Computed values

compound & space group & system & functional & remark & result & measured \\
\hline
zinc orthosilicate & Cmmm, #65 & - & PBEsol & - & electron band mass 0.25 mₑ & - \\
SnCe$_3$O$_8$ & Pm$\bar{3}$m, #221 & - & PBEsol & - & electron band mass 0.39 mₑ & - \\
SnSc$_2$Se & R$\bar{3}$m, #166 & - & r2SCAN & doubtful: it relaxed to a cell whose proportions differ from the given one's by over 8% & electronic density of states near the Fermi level (within about 0.2 eV) 0.362 states/eV per atom; mean Fermi speed 4.373 10⁵ m/s & - \\
cubic caesium cadmium chloride & Pm$\bar{3}$m, #221 & - & HSE06 & - & calculated VBM–CBM gap 2.90 eV & CsCdCl3 (P63/mmc): optical gap 4.75 eV (optical absorption) \\
Pt$_2$CsSe$_3$ & R$\bar{3}$m, #166 & - & r2SCAN & without LO-TO splitting & maximum zone-center phonon frequency (no LO-TO splitting) 225 1/cm & - \\
KBiTi2O6 & P4mm & - & PBEsol & - & volume per atom 12.4 Å^3/atom & - \\
Mg$_3$GeC$_2$N$_6$ & C2/m, #12 & - & optB88-vdW & doubtful: it includes the strain energy of another functional's geometry & mixing enthalpy with respect to R$\bar{3}$m MgCN$_2$ and R$\bar{3}$m MgGeN$_2$ 167.9 meV per atom & - \\
PdKCs$_2$Cl$_5$F & Cm, #8 & - & vdW-DF2 & - & formation energy from the elements -1.79 eV/atom & - \\
CaZnGa3 & I-4m2 & - & PBEsol & without LO-TO splitting & maximum zone-center phonon frequency (no LO-TO splitting) 248 1/cm & - \\
KNa2P & Fm-3m & - & MN15 & - & calculated E$_g$ (direct) 2.714 eV & - \\
NaAsSe2 & R3m & - & r2SCAN & - & formation energy from the elements -0.56 eV/atom & - \\
Ru$_3$Nb$_2$La & P4/mmm, #123 & - & HSE06 & - & second-order elastic constant C$_{33}$ 321.4 GPa; second-order elastic constant C$_{44}$ 49.85 GPa; VRH Poisson's ratio 0.305; polycrystalline P-wave velocity 5.341 km s⁻¹; polycrystalline transverse sound velocity 2.827 km s⁻¹; Debye characteristic temperature from elastic data 360.3 K & - \\
Ti3NbPd2 & P4/mmm & - & GAM & - & volume per atom 16.7 Å^3/atom & - \\
Ga$_6$AuCa & P4/mmm, #123 & - & r2SCAN & - & electronic density of states near the Fermi level (within about 0.2 eV) 0.245 states/eV per atom & - \\
CuPdScY & F$\bar{4}$3m, #216 & - & PBEsol & - & volume per atom 18.8 Å^3/atom & - \\
zinc(II) sulfide & P6$_3$mc, #186 & +0.5% [1$\bar{1}$00] uniaxial strain & HSE06 & - & volume per atom 20.0 Å^3/atom & unstrained ZnS (16-layer polytype, P63mc): volume 19.78 Å³/atom (diffraction) \\